First-principles data

La<sub>2</sub>Ti<sub>2</sub>SiO<sub>9</sub> (C2/m) was studied in MACE-MPA-0 (machine-learned potential), where its E<sub>form</sub> equals -3.40 eV per atom. Within hybrid DFT (HSE06), MgZnO<sub>2</sub> (Cmmm) ((001) plane strained biaxially by -0.5%) is found to have a calculated minimum direct band gap of 3.772 eV. Experiment gives MgZnO2 (alloy, P63mc) a band gap of 4.5 eV (film). Within WC, W<sub>2</sub>MnRu (Fm-3m) (remark: doubtful) is found to have a mean magnitude of the group velocity on the Fermi surface of 2.868 10⁵ m/s. CNH<sub>6</sub>F (R3m) was studied in vdW-DF3-opt1, where its calculated VBM–CBM gap equals 6.02 eV. Within DFT (r2SCAN), alpha-GeTe (R3m) (+3% uniaxial strain along [11-20], other dimensions held) is found to have an elastic strain energy of 6.554 meV/atom and a uniaxial stress σ (positive in tension) of 2.560 GPa. CaMgSn (Pnma) was studied in DFT (PBEsol) (remark: without LO-TO splitting), where its highest phonon wavenumber at q = 0 (without LO–TO splitting) equals 248 cm-1. Within HSE06+D3(BJ), Ca<sub>2</sub>CdI<sub>5</sub>Br (Cm) is found to have an E<sub>form</sub> of -1.80 eV per atom. Bi3InO (Pm-3m) was studied in PBEsol+SOC, where its density of states within about 0.2 eV of the Fermi energy equals 0.380 states/eV per atom. Within HSE06+D3, Bi2SSe2 (R-3m) is found to have a calculated minimum direct band gap of 0.878 eV. PtAlSi (P4/nmm) (at the lattice parameters of PtGaSi) was studied in MS2, where its density of states within about 0.2 eV of the Fermi energy equals 0.356 states/eV per atom. Within hybrid DFT (HSE06), W<sub>2</sub>OF<sub>8</sub> (C2/m) ((001) plane strained biaxially by +3.6%) is found to have a calculated VBM–CBM gap of 1.10 eV. MoFe<sub>2</sub>ScN (P4/mmm) (at the lattice parameters of MoFe<sub>2</sub>GaN) was studied in hybrid DFT (HSE06), where its calculated VBM–CBM gap equals 0.00 eV. Within PET-OMat-S (machine-learned potential), Ga<sub>3</sub>In<sub>2</sub>Bi<sub>5</sub> (I-4m2) (+2.4% (100) biaxial strain, out-of-plane dimension fixed) is found to have a softest optical mode frequency at q = 0 (negative if unstable) of 23.50 cm-1. Ga<sub>4</sub>P<sub>3</sub>As (P3m1) was studied in DFT (r2SCAN), where its volume equals 20.9 Å³ per atom. CaRhCoP<sub>2</sub> (I-4m2) was studied in DFT (PBEsol), where its elastic tensor component C<sub>13</sub> equals 87.17 GPa, its elastic tensor component C<sub>33</sub> equals 237.2 GPa, its elastic tensor component C<sub>44</sub> equals 90.26 GPa, its maximum site-projected spin moment equals 0.451 Bohr magnetons, its Poisson's ratio ν<sub>H</sub> in the Hill approximation equals 0.246 and its longitudinal wave speed c<sub>L</sub> in a polycrystal equals 6.229 km/s. Within MACE-MPA-0 (machine-learned potential), Mg3V2O8 (Cmce) (+1.5% biaxial strain in the (100) plane) is found to have an elastic strain energy of 3.710 meV/atom and a mean biaxial stress (tension positive) of 3.404 GPa. Within mBEEF, CsCaAs (P4/nmm) is found to have a m<sub>e</sub>* of 0.27 m_e. Within DFT (LDA), Y<sub>3</sub>Ru<sub>2</sub>Au (P4/mmm) is found to have a density of states within about 0.2 eV of the Fermi energy of 0.500 states/eV per atom. Mg<sub>2</sub>LaSi<sub>2</sub> (P4/mmm) was studied in DFT (PBEsol), where its e-ph resistivity at 300 K (I ∥ ab) equals 15.39 uOhm cm, its phonon resistivity ρ<sub>ph</sub> parallel to c at T = 300 K equals 31.66 uOhm cm, its dimensionless electron–phonon coupling λ<sub>el</sub>-ph equals 0.241 and its mean free path of electrons at 300 K equals 12.62 nm. BaCdPt<sub>2</sub>Al (I-4m2) was studied in SevenNet-l3i5 (machine-learned potential), where its incompressibility equals 76 GPa. Zr2Nb (Cmcm) was studied in DFT (PBEsol) (remark: doubtful), where its electron-phonon resistivity at 300 K equals 82.7 uOhm cm. Within hybrid DFT (HSE06), antiperovskite Ca<sub>3</sub>SnO (+2.25% (110) biaxial strain, out-of-plane dimension fixed) is found to have a mean nearest-neighbour distance of 2.641 Å, a minimum first-shell distance around Sn of 3.414 Å and a distance from tin to the furthest atom in its first coordination sphere of 3.490 Å. BaSr5Mg2Ag4 (I4/mmm) was studied in PBEsol+SOC, where its density of states within about 0.4 eV of the Fermi energy equals 0.777 states/eV per atom. AuZn (Pm-3m) (at the lattice parameters of AuCu) was studied in OFR2, where its density of states within about 0.2 eV of the Fermi energy equals 0.221 states/eV per atom and its mean magnitude of the group velocity on the Fermi surface equals 15.44 10⁵ m/s. Fe<sub>3</sub>GaSi<sub>2</sub> (P6/mmm) (+1.6% (0001) biaxial strain, out-of-plane dimension fixed) was studied in HSE03, where its magnetization M equals 0.00 μB per atom. FeCo2Pb (Fm-3m) (on the lattice of FeCo2Ge) was studied in PBEsol+DMFT, where its maximum dynamically screened moment of a d shell in the paramagnetic state equals 2.450 Bohr magnetons and its largest equal-time local magnetic moment of any d shell equals 2.655 Bohr magnetons. RhAl<sub>3</sub>S<sub>6</sub> (R-3) was studied in PET-OMat-S (machine-learned potential), where its E<sub>form</sub> equals -0.86 eV per atom. Within PBEsol+DMFT, TiTa<sub>2</sub>VC<sub>3</sub> (R3m) is found to have a maximum dynamically screened moment of a d shell in the paramagnetic state of 0.350 Bohr magnetons, a largest equal-time local magnetic moment of any d shell of 1.841 Bohr magnetons and a quasiparticle mass enhancement 1/Z of 1.180. CdPbBr<sub>6</sub> (R-3) was studied in BEEF-vdW, where its E<sub>form</sub> equals -0.73 eV per atom. ScTaB<sub>2</sub> (Amm2) was studied in r²SCAN+D3(BJ), where its E<sub>form</sub> equals -0.70 eV per atom. Within PET-MAD-S 1.6 (machine-learned potential), W<sub>3</sub>VC<sub>4</sub> (Cmm2) (remark: without LO-TO splitting) is found to have a highest phonon wavenumber at q = 0 (without LO–TO splitting) of 676 cm-1. aluminium phosphide (AlP) (P4<sub>2</sub>/mnm) (uniaxially strained by +3% along [001]) was studied in DFT (PBEsol), where its volume equals 21.6 Å³ per atom.